Computed values

Compound & Space group & System & Functional & Remark & Result & experiment \\
\hline
Rb$_2$CuNiCl$_6$ & P$\bar{3}$m1 & (0001) plane strained biaxially by +2% & GGA-PBEsol & - & spin polarisation near the Fermi level -14.10 %; largest spin moment on one atom 1.290 μB & - \\
CeIrAl$_4$Si$_2$ & P4/mmm & - & DFT-LDA & - & spin polarisation near the Fermi level 14.72 %; largest spin moment on one atom 0.096 μB & ordered moment 1.41 μB (for Ce, at 3.2 K, by neutron diffraction, on a powder) \\
Ni5Cu3 & R-3m & - & DFT-LDA & doubtful & spin polarisation near the Fermi level -40.56 % & - \\
YCu$_2$O$_4$ & I4$_1$/a & under biaxial strain of +3% in the (001) plane, other dimensions fixed & r2SCAN meta-GGA & - & spin polarisation near the Fermi level 86.24 %; largest spin moment on one atom 0.328 μB; energy relative to the unstrained cell 19.59 meV/atom; mean in-plane stress, positive in tension 9.500 GPa & - \\
Co5Al4Si & P4/mmm & - & r2SCAN meta-GGA & doubtful & spin polarisation near the Fermi level 56.44 % & - \\
pyrochlore Y$_2$V$_2$O$_7$ & - & at a pressure of 4.5 GPa & r2SCAN meta-GGA & - & spin polarisation near the Fermi level 99.91 %; largest spin moment on one atom 1.009 μB & - \\
CrPt$_7$ & Fm$\bar{3}$m & - & LAK & doubtful & spin polarisation near the Fermi level -2.58 % & - \\
BaSrFe$_2$O$_6$ & P4/mmm & shear strain of +4.5% between the [001] and [100] directions & GGA-PBEsol & doubtful & spin polarisation near the Fermi level -26.19 % & - \\